Cd3Se2Te (Pmm2, No. 25); PBEsol; formation energy per atom: -0.50 eV atom⁻¹
Al5Si (P-62m); HSE06; theoretical band gap: 0.00 eV
Sc2Au2CuAg (I4/mmm, No. 139); r2SCAN+SOC; formation energy per atom: -0.61 eV atom⁻¹
Al2S3 (Cm, No. 8); PET-MAD-S 1.6+D3(BJ) (machine-learned potential); volume: 19.5 Å³ per atom
Ge3Si2C (P3m1, No. 156), under biaxial strain of +1.6% in the (11-20) plane; LDA; near-Fermi-level density of states (DOS, window half-width ≈ 0.2 eV): 0.101 states/eV per atom; strain energy per atom: 5.919 meV atom⁻¹; average in-plane normal stress (+ tensile, − compressive): 3.241 GPa
MgTa2O6 (Amm2, No. 38); PBEsol; Θ_D (elastic): 236.7 K
BeZn4Se2Te3 (Cm), at 3 GPa; HSE06; theoretical direct band gap: 2.292 eV
HfSiO4 (P21/m); PBEsol; formation energy per atom: -3.13 eV atom⁻¹ [experimental value: HfSiO4 (I41/amd): formation enthalpy -2050 kJ/mol (powder, 298 K, drop solution calorimetry)]